| compound | symmetry | system | measured | theory | remark | result |
|---|---|---|---|---|---|---|
| MgCoGa intermetallic | Cmcm | (011) slab | - | r2SCAN | - | surface energy 1.38 J/m² |
| Zr5CuSb3 | P63/mcm | (11-20) surface | - | r2SCAN | - | work function 4.01 eV |
| calcium aluminum oxide (CaAl₂O₄) | P2₁/m | - | - | HSE06 | - | computed band gap 6.89 eV |
| 24R-CSi | R3m | - | - | derived from diffusion Monte Carlo on cohesion (with LDA's fixed nodes) and from the RPA on formation and cohesion (on r²SCAN's orbitals) | - | shortfall of the RPA's cohesive energy 0.37 eV per atom |
| antiperovskite InLa₃N | - | - | density = 6.821 g/cm³ (cubic, calculated from X-ray lattice parameter) | r2SCAN | - | density 6.67 g/cm³; energy above competing phases -76 meV/atom; cohesive energy 4.83 eV/atom; states at Fermi level 0.44 per eV per atom |
| Fe2CuGe2 | Pmma | (013) surface | - | r2SCAN | - | surface energy 1.52 J/m² |
| Li₃Cu₁₃ intermetallic | Amm2 | - | - | r2SCAN | - | mass that the first step takes up as S 5.7 % |
| tungsten cobalt boride (WCoB) | Pnma | - | - | r2SCAN | - | net moment 0.00 μB per atom |
| Co₂O₃Sc₂Se₂ | Immm | - | - | r2SCAN | the magnetic order is undecided | largest atomic moment 2.35 μB; magnetisation 0.50 T |
| SSeW | P6̄m2 | - | - | vdW-DF3-opt2 | - | volume 19.1 Å³ per atom |
| sodium neptunium oxide (NaNpO₄) | Cmmm | (010) slab | - | r2SCAN | - | ionization potential 7.04 eV |
| orthorhombic GeMgN₂ | - | - | - | the RPA on the volume (on r²SCAN's orbitals) | - | volume by the RPA 11.73 Å³ per atom |
| Rh₂Al₅ intermetallic | P6₃/mmc | - | - | r2SCAN | - | energy of formation -0.80 eV per atom |
| Sc₃Sn intermetallic | P6₃/mmc | (101̄0) slab | - | r2SCAN | - | work function 3.73 eV |
| chalcopyrite MgSiAs2 | I-42d | - | - | the RPA on formation and cohesion (on r²SCAN's orbitals) | from grey As | formation energy by the RPA -0.41 eV per atom |
| Mg₃O₁₂Si₄Sr | C2 | - | - | r2SCAN | - | energy of formation -3.09 eV per atom |
| B₃Ca₄LiN₆ | Im3̄m | - | - | derived from r²SCAN and from AFQMC on cohesion (with the RPA's size correction) | - | cohesive energy by AFQMC per volume 0.4186 eV/Å³ |
| Zr₂NiAl₃ intermetallic | R3̄m | (011̄5) slab, NSP calculation | - | PBEsol | - | work function 3.98 eV |
| barium nickel oxide (Ba₃NiO₄) | Pnnm | - | - | HSE06 | - | computed band gap 3.17 eV |
| β-Ga2O3 | C2/m | - | density = 5.96 g/cm³ (β), cohesive energy = 4.94 eV per atom (heats of formation) | r2SCAN | - | density 5.93 g/cm³; cohesive energy 4.93 eV/atom |
| Mg2(BO3)F | Pnma | - | volume = 9.69 Å³/atom (diffraction) | r²SCAN+rVV10 | - | volume 9.6 Å³ per atom |
| copper gallium aluminum sulfide (Cu₂GaAlS₄) | I4̄ | - | - | r2SCAN | - | bulk modulus 87 GPa |
| Sc₂InAl intermetallic | Fm3̄m | - | - | r2SCAN | - | bulk modulus 77 GPa |
| mercury beryllium telluride (HgBeTe₂) | I4̄2d | - | - | r2SCAN | - | volume 28.2 Å³ per atom |
| cubic Cl₃RbSr | - | - | - | r2SCAN | - | bulk modulus 23 GPa |
| copper manganese fluoride (CuMn₂F₉) | P3̄m1 | - | - | r²SCAN+U | - | volume 13.6 Å³ per atom |
| SSc₂Se₂ | Fddd | - | - | r2SCAN | - | net moment 0.00 μB per atom |
| kotoite (B₂Mg₃O₆) | - | - | - | diffusion Monte Carlo on cohesion (with LDA's fixed nodes) | - | cohesive energy by diffusion Monte Carlo 5.97 eV per atom |
| rubidium erbium copper selenide (RbEr₂Cu₃Se₅) | Cmcm | - | - | HSE06 | 4f levels left out | computed least direct gap 2.18 eV |
| Sc₃Ir₄Zn intermetallic | P4/mmm | - | - | r2SCAN | - | volume 15.8 Å³ per atom |
| ZrMnAl | Amm2 | - | - | r2SCAN | the magnetic order is undecided | largest atomic moment 3.46 μB; magnetisation 0.26 T; size of the spin polarisation at Fermi level 1 %; lead of parallel spins over the best other order -11 meV per magnetic atom |
| double perovskite Ba₂MnMoO₆ | Fm3̄m | - | - | r²SCAN+U | - | net moment 0.00 μB per atom |